SnO (space group #225) was studied in PBEsol, where its shear modulus (Hill average) equals 23.95 GPa, its Young's modulus (Hill average) equals 66.84 GPa, its Poisson's ratio (Hill average) equals 0.395, its longitudinal speed of sound in a polycrystal equals 4.447 km/s, its transverse speed of sound in a polycrystal equals 1.851 km/s and its elastic Debye temperature equals 247.4 K. When SnO (P4/nmm) is measured, the Debye temperature is 245 K. Within MACE-MPA-0+D3(BJ) (machine-learned potential), MnK2S2 (space group #72) is found to have a volume of 27 Å³/atom. In the lab, it shows a volume of 27.06 Å³/atom (diffraction). Mg2GeO4 (space group #164) (+0.8% uniaxial strain along [11-20]) was studied in r2SCAN, where its lattice constant a equals 5.980 Å, its lattice constant c equals 4.936 Å, its density equals 4.002 g/cm³, its mean distance to the nearest neighbour equals 1.849 Å, its shortest distance from O to its first shell of neighbours equals 1.736 Å and its longest distance from O to its first shell of neighbours equals 1.783 Å. As measured, unstrained Mg2GeO4 (olivine, Pnma) has a density of 4.029 g/cm³ (single crystal, 298 K). TaSiC2 (space group #160) was studied in LDA, where its volume equals 12 Å³/atom. Within PBE, AlLaGe (space group #109) (+1.5% uniaxial strain along [110]) is found to have a density of states within about 0.2 eV of the Fermi level of 0.256 states/eV per atom, an energy relative to the unstrained cell of 2.044 meV/atom and a uniaxial stress, positive in tension of 1.722 GPa. GaIn4As3N8 (space group #156) was studied in PET-OMAD-S (machine-learned potential) (remark: without LO-TO splitting), where its top optical phonon equals 617 cm-1. Within SCAN, a two-dimensional (2D) nanosheet of ZnMgCl4 is found to have an electron affinity of 3.2 eV. Zn5S4Te (space group #160) was studied in PBE+D3(BJ) (remark: doubtful: the gap is so narrow that the bands may be inverted), where its mean electron mass equals 0.14 m_e. WSSe (space group R3m) was studied in PET-OMAD-S (machine-learned potential) (remark: doubtful: it includes the strain energy of another functional's geometry), where its energy of formation equals -0.7 eV/atom. NaBO2 (space group #38) was studied in PBE, where its energy of formation equals -2.1 eV/atom. Measurements on NaBO2 (R-3c) find a formation enthalpy of -977 kJ/mol (298 K). Within PW91, Si3Ge5 (space group P-43m) is found to have an energy of formation of 0.0 eV/atom. Within r2SCAN, HgPbS2 (space group #160) (remark: doubtful: it includes the strain energy of another functional's geometry) is found to have an energy of formation of -0.3 eV/atom.